Within hybrid DFT (HSE06), cubic TiAg₃Te₄ (P4̄3m) is found to have a N(E) within ~0.2 eV of E_F of 0.679 states/eV per atom.

monoclinic SrCaAl₂Si₂O₈F₂ (C2) (biaxially strained by -1.5% in the (010) plane) was studied in PET-OMAD-S (machine-learned potential), where its E(ε) − E(0) equals 4.097 meV/atom and its average of the two in-plane principal stresses (tension taken as positive) equals -4.040 GPa.

Experiment gives unstrained CuAlO2 (P63/mmc) a volume of 9.99 Å³/atom (diffraction). Within HSEsol, 2H delafossite copper aluminum dioxide (biaxially strained by +1.6% in the (101̄0) plane) is found to have an average volume per atom of 10.0 Å³/atom.

Within DFT (PBEsol), hexagonal FrMgI₃ (P6₃/mmc) is found to have a computed bandgap of 3.01 eV.

Within DFT (PBEsol), tetragonal Pt₂Si (diplatinum silicide) (I4/mmm) (remark: without LO-TO splitting) is found to have a maximum zone-center phonon frequency (no LO-TO splitting) of 341 cm-1.

Ti6Nb3Ni2Pd (Cmmm) was studied in DFT (r2SCAN), where its N(E) within ~0.4 eV of E_F equals 1.044 states/eV per atom, its highest zone-center phonon frequency of the computed cell equals 268.1 cm-1 and its ΔH_mix relative to Ti₂NbPd (P4/mmm) and Ti₂NbNi (P4/mmm) equals 10.12 meV/atom.

Within rVV10, trigonal TiSeTe (P3̄m1) is found to have a N(E) within ~0.2 eV of E_F of 0.428 states/eV per atom.

Within r2SCAN+D3(BJ)-ATM, tetragonal Na₂CdSnO₄ (I4̄) (remark: doubtful) is found to have a hole effective mass (harmonic mean over directions) of 1.306 m_e.

Within DFT (r2SCAN), Hg2Zn3Se4Te (R3m) (+0.5% biaxial strain in the (0001) plane) is found to have a lattice parameter along the a axis of 4.230 Å, a c of 51.73 Å, a ρ of 6.468 g/cm³, an average nearest-neighbour interatomic distance of 2.543 Å, a smallest first-neighbour distance of mercury of 2.644 Å and a longest Hg–X distance (X = first-shell neighbor) of 2.660 Å.

Within DFT (PBEsol), orthorhombic Sr₂HfO₄ (Pbam) is found to have a ΔH_f of -3.21 eV per atom.

As measured, unstrained CuAlSe2 (I-42d) has a volume of 21.54 Å³/atom (diffraction). CuAu-ordered CuAlSe2 (P-4m2) (-0.8% uniaxial strain along [110]) was studied in vdW-DF-cx, where its average volume per atom equals 21.3 Å³/atom.

Within PBEsol+DMFT, rhombohedral Ni₃Cu (R3̄m) is found to have a largest long-lived d-shell local moment in the paramagnetic state of 0.333 μ_B, a maximum instantaneous local moment of a d shell of 1.043 μ_B and a m*/m_band of 2.231.